Computed values

Q: What does PET-OMAD-S (machine-learned potential) give for K2CuAs (Cmcm) (-2.25% biaxial strain in the (001) plane, other dimensions held)?
A: The total energy per atom referenced to zero strain is 4.747 meV atom⁻¹ and the avg. in-plane stress (+ = tension) is -1.320 GPa.

Q: What does HSE06@PBE give for Sn3GeO8 (C2/m)?
A: The calculated minimum direct band gap is 2.704 eV.

Q: What does GGA-PBE give for Ba2AlVO6 (Pmm2) (remark: doubtful)?
A: The effective mass of electrons is 0.99 m_0.

Task: estimate the GGA-PBEsol result for W3MoRu2 (Amm2) (at 8 GPa).
Answer: distance from Ru to its farthest first-shell neighbor 2.815 angstrom and volumetric change -2.416 %

Task: estimate the EAM (force field) result for PdPt3 (R-3m).
Answer: average volume per atom 14.9 Å3/atom

Task: estimate the GGA-PBEsol result for Al3FeCo2Ni2 (I4mm) (uniaxially strained by +1.6% along [100], zero transverse strain).
Answer: magnetization M 0.63 μB/atom

Task: estimate the PET-OMAD-S (machine-learned potential) result for rock-salt lanthanum mononitride (Fm-3m).
Answer: bulk elastic modulus 172 GPa
In the lab, it shows a bulk modulus of 135 GPa (rocksalt (B1), powder, 300 K, high-pressure XRD).

Task: estimate the DFT-LDA result for AlN (aluminium nitride) (P63/mmc).
Answer: calculated band gap 1.97 eV
In the lab, AlN (phase not stated) shows a band gap of 6.2 eV (extrapolated to 0 K, Varshni fit).

Task: estimate the GGA-PBE result for VRe4 (Fmmm) (remark: without LO-TO splitting).
Answer: highest phonon wavenumber at q = 0 (without LO–TO splitting) 273 1/cm

Task: estimate the GGA-PBEsol result for ZnSnH6 (R-3m) (at 20 GPa).
Answer: average volume per atom 6.6 Å3/atom

Task: estimate the MACE-MPA-0+D3(BJ) (machine-learned potential) result for In3GaAl2N6 (P3m1).
Answer: average volume per atom 13.2 Å3/atom

Q: What does revTPSS give for Sc2AgCu (P4mm) (on the lattice of Ti2AgCu)?
A: The density of states within about 0.2 eV of the Fermi energy is 0.919 states/eV per atom and the average Fermi velocity is 1.756 10⁵ m/s.

Task: estimate the rev-vdW-DF2 result for AlOCl (P2/c) (on the lattice of FeOCl).
Answer: nearest-neighbor distance averaged over all atoms 2.038 angstrom and ⟨d⟩ from the Al site to its 2 NNs 1.882 angstrom

Task: estimate the DFT-LDA result for Ti2VMoN4 (Cm).
Answer: density of states within about 0.2 eV of the Fermi energy 0.485 states/eV per atom

Task: estimate the PBE+U result for Tl2CoF5 (Cmcm).
Answer: average volume per atom 19.8 Å3/atom

Task: estimate the GGA-PBEsol result for CoZnOSe (P3m1).
Answer: average volume per atom 15.7 Å3/atom